DFT results

1. C₅GePb₅Sn [Cm, #8]: DFT (PBEsol) V/N 20 Å^3/atom
2. Cd₂STe [P4̄m2, #115]: Stillinger-Weber (force field) V/N 29 Å^3/atom
3. Se₅Sn₄Te₃ [Pm, #6], using the W₄Se₅Te₃ cell parameters: rev-vdW-DF2 DOS within ~0.4 eV of E_F 0.402 states/eV per atom
4. Mo₂S₃Se₅W₂ [P3m1, #156], +1.5% isotropic strain within the (0001) plane: PBE+D3(BJ) V/N 19 Å^3/atom
5. Hg₂SSe [P4̄m2, #115]: DFT (PBEsol) density 7.809 g/cm³, ⟨d_NN⟩ 2.585 angstrom, lattice constant a 4.253 angstrom, c 6.021 angstrom, average distance from the Hg site to its 4 nearest neighbors 2.606 angstrom
6. S₂SeTi₃ [P6̄m2, #187]: PET-OMat-S (machine-learned potential) second-order elastic constant C44 128.8 GPa, VRH Poisson's ratio 0.205, isotropic aggregate V_P 7.032 km s⁻¹, isotropic aggregate V_S 4.282 km s⁻¹, θ_D from elastic constants 562.5 K
7. LaNaO₂ [R3̄m, #166]: MACE-MPA-0 (machine-learned potential) (remark: without LO-TO splitting) highest phonon wavenumber at q = 0 (without LO–TO splitting) 403 cm⁻¹
8. HfO₆Pb₂Zr [Pmm2, #25]: DFT (PBEsol) density 9.074 g/cm³, ⟨d_NN⟩ 2.130 angstrom, lattice constant a 4.109 angstrom, cell parameter along the b axis 8.221 angstrom, c 4.226 angstrom, average distance from the Hf site to its 5 nearest neighbors 2.053 angstrom
9. GeSc₂SnTe₅ [R3m, #160]: rSCAN DOS within ~0.2 eV of E_F 0.198 states/eV per atom
10. orthorhombic H₂NNa, uniaxial strain ε = +4.5% along [001]: DFT (PBEsol) V/N 11 Å^3/atom; vs experimental value: unstrained H2NNa (Fddd): volume = 11.79 Å³/atom (diffraction)
11. W2TeO9 [Cm]: DFT (PBE) density 5.830 g/cm³, ⟨d_NN⟩ 1.882 angstrom, lattice constant a 14.78 angstrom, cell parameter along the b axis 7.636 angstrom, c 7.468 angstrom, interaxial angle β in the conventional cell 120.2 deg
12. MgO₈W₂Zn [P2, #3]: DFT (PBE) hole effective mass (harmonic mean over directions) 2.338 m₀
13. C₄MoW₃ [Imm2, #44], uniaxial strain ε = +0.75% along [100]: DFT (PBEsol) lattice constant a 2.920 angstrom, cell parameter along the b axis 11.28 angstrom, c 5.002 angstrom, density 14.02 g/cm³, ⟨d_NN⟩ 2.185 angstrom, smallest first-neighbour distance of carbon 2.180 angstrom
14. SSe₈TeZn₁₀ [Cm, #8]: PBE+D3(BJ) computed minimum direct band gap 1.020 eV
15. β-MoSi2 [P6222], +1.2% biaxial strain in the (0001) plane: DFT (PBEsol) V/N 13 Å^3/atom; vs experimental value: unstrained MoSi2 (I4/mmm): volume = 13.42 Å³/atom (diffraction)
16. A-La₂O₃, +0.75% isotropic strain within the (0001) plane: DFT (PBEsol) energy difference ΔE with respect to the unstrained lattice 1.204 meV/atom, average in-plane stress (tensile positive) 1.709 GPa
17. BiCuTe₂ [P4̄m2, #115]: DFT (PBEsol) density 6.635 g/cm³, ⟨d_NN⟩ 2.680 angstrom, lattice constant a 4.488 angstrom, c 6.558 angstrom, average distance from the Bi site to its 4 nearest neighbors 3.035 angstrom
18. greenockite (CdS), -0.8% isotropic strain within the (0001) plane: DFT-LDA frequency of the lowest Γ-point optical mode (negative values denote imaginary frequencies) 40.05 cm⁻¹
19. Te₂W, two-dimensional structure, in-plane uniaxial ε = -1.6%, ⊥ shortest lattice translation: r²SCAN+rVV10 computed minimum direct band gap 1.238 eV
20. SSeSnZn [P6̄m2, #187]: rev-vdW-DF2 V/N 30 Å^3/atom
21. O₄PV [Cmmm, #65]: HSE06 hybrid DFT (remark: not the ground state) computed electronic band gap 0.0 eV
22. Mn [Im3̄m, #229]: MACE-MPA-0 (machine-learned potential) (remark: not the ground state) arithmetic mean of the Voigt and Reuss shear moduli 77.23 GPa, Young's modulus (Voigt–Reuss–Hill average) 189.3 GPa, second-order elastic constant C11 161.3 GPa, second-order elastic constant C12 91.64 GPa, second-order elastic constant C44 130.5 GPa; vs experimental value: Mn (α, complex cubic, I-43m): Young's modulus = 200 GPa; Mn (α, cubic, I-43m): shear modulus = 78 GPa
23. ZrSiC2 [P3m1]: DFT (PBEsol) computed minimum direct band gap 0.704 eV
24. L10 FePt [P4/mmm, #123]: DFT (PBEsol) V/N 13 Å^3/atom; vs experimental value: volume = 13.70 Å³/atom (diffraction)